{"formula": "orthorhombic perovskite sodium manganese trifluoride", "xc": "AM05", "orientation-averaged shear modulus G [GPa]": 25.9, "orientation-averaged Young's modulus [GPa]": 68.1, "orientation-averaged Poisson's ratio": 0.312, "elastic tensor component C11 [GPa]": 109, "elastic tensor component C12 [GPa]": 40.7, "elastic tensor component C13 [GPa]": 48.6}
{"formula": "trigonal magnesium bismuthide", "experiment": "shear modulus = 13.4 GPa (resonant ultrasound spectroscopy), Young's modulus = 36 GPa (by resonant ultrasound spectroscopy)", "xc": "rev-vdW-DF2", "orientation-averaged shear modulus G [GPa]": 15.8, "orientation-averaged Young's modulus [GPa]": 41.4, "orientation-averaged Poisson's ratio": 0.315, "elastic tensor component C11 [GPa]": 62.0, "elastic tensor component C12 [GPa]": 32.3, "elastic tensor component C13 [GPa]": 19.2}
{"formula": "gallium antimonide", "experiment": "shear modulus = 34 GPa (polycrystal, 298 K), Young's modulus = 76 GPa (cubic, 298 K), Poisson's ratio = 0.31 (zincblende), C11 = 88.34 GPa (cubic), C12 = 40.4 GPa (cubic, 298 K)", "xc": "PBE+D3", "orientation-averaged shear modulus G [GPa]": 30.7, "orientation-averaged Young's modulus [GPa]": 76.6, "orientation-averaged Poisson's ratio": 0.247, "elastic tensor component C11 [GPa]": 78.7, "elastic tensor component C12 [GPa]": 36.4, "elastic tensor component C13 [GPa]": 36.4}
{"formula": "zinc selenide", "experiment": "shear modulus = 28.9 GPa (polycrystal, ultrasonic pulse-echo overlap), Young's modulus = 69.6 GPa, Poisson's ratio = 0.29, C11 = 80 GPa (300 K), C12 = 48.8 GPa (cubic ZnS structure)", "xc": "HSE06+D3", "orientation-averaged shear modulus G [GPa]": 29.7, "orientation-averaged Young's modulus [GPa]": 78.0, "orientation-averaged Poisson's ratio": 0.312, "elastic tensor component C11 [GPa]": 92.9, "elastic tensor component C12 [GPa]": 57.1, "elastic tensor component C13 [GPa]": 57.1}
{"formula": "antifluorite magnesium plumbide", "experiment": "shear modulus = 28.3 GPa, Young's modulus = 68.2 GPa, Poisson's ratio = 0.21, C11 = 71.7 GPa, C12 = 22.1 GPa", "xc": "MS2", "orientation-averaged shear modulus G [GPa]": 25.3, "orientation-averaged Young's modulus [GPa]": 62.5, "orientation-averaged Poisson's ratio": 0.238, "elastic tensor component C11 [GPa]": 68.3, "elastic tensor component C12 [GPa]": 25.4, "elastic tensor component C13 [GPa]": 25.4}
{"formula": "B4C", "sg": "Cm", "experiment": "B4C (B4C type, R-3m): Poisson's ratio = 0.207; B4C (R-3m): shear modulus = 200 GPa (300 K, value depends on density), Young's modulus = 450 GPa (technical ceramic)", "xc": "optB88-vdW", "orientation-averaged shear modulus G [GPa]": 201, "orientation-averaged Young's modulus [GPa]": 470, "orientation-averaged Poisson's ratio": 0.169}
{"formula": "cubic Cs2KMnF6", "xc": "PBE0", "orientation-averaged shear modulus G [GPa]": 16.9, "orientation-averaged Young's modulus [GPa]": 43.4, "orientation-averaged Poisson's ratio": 0.286}
{"formula": "dhcp lanthanum", "sg": "P63/mmc", "experiment": "shear modulus = 15 GPa (298 K), Young's modulus = 36.6 GPa (α, dhcp), Poisson's ratio = 0.288 (derived from other measured elastic data)", "xc": "LDA", "orientation-averaged shear modulus G [GPa]": 20.4, "orientation-averaged Young's modulus [GPa]": 49.9, "orientation-averaged Poisson's ratio": 0.224, "elastic tensor component C11 [GPa]": 60.4, "elastic tensor component C12 [GPa]": 20.8, "elastic tensor component C13 [GPa]": 9.9}
{"formula": "awaruite (FeNi3)", "experiment": "C11 = 246 GPa (298 K), C12 = 148 GPa (298 K)", "xc": "vdW-DF-cx", "orientation-averaged shear modulus G [GPa]": 107, "orientation-averaged Young's modulus [GPa]": 276, "orientation-averaged Poisson's ratio": 0.291, "elastic tensor component C11 [GPa]": 310, "elastic tensor component C12 [GPa]": 175, "elastic tensor component C13 [GPa]": 175}
{"formula": "alpha-chromium", "experiment": "shear modulus = 115.3 GPa (bcc), Young's modulus = 290 GPa (bcc), Poisson's ratio = 0.21 (bcc), C11 = 346 GPa (single crystal), C12 = 67.8 GPa (bcc, single crystal, 298 K, adiabatic)", "xc": "MS2", "orientation-averaged shear modulus G [GPa]": 146, "orientation-averaged Young's modulus [GPa]": 333, "orientation-averaged Poisson's ratio": 0.143, "elastic tensor component C11 [GPa]": 396, "elastic tensor component C12 [GPa]": 34.6, "elastic tensor component C13 [GPa]": 34.6}
{"formula": "tetragonal CsPb2Br5", "xc": "r2SCAN", "orientation-averaged shear modulus G [GPa]": 8.89, "orientation-averaged Young's modulus [GPa]": 22.2, "orientation-averaged Poisson's ratio": 0.247, "elastic tensor component C11 [GPa]": 31.5, "elastic tensor component C12 [GPa]": 19.1, "elastic tensor component C13 [GPa]": 7.5}
{"formula": "cubic perovskite TlMnCl3", "sg": "Pm-3m", "xc": "r2SCANh", "orientation-averaged shear modulus G [GPa]": 19.4, "orientation-averaged Young's modulus [GPa]": 49.9, "orientation-averaged Poisson's ratio": 0.288, "elastic tensor component C11 [GPa]": 68.4, "elastic tensor component C12 [GPa]": 24.7, "elastic tensor component C13 [GPa]": 24.7}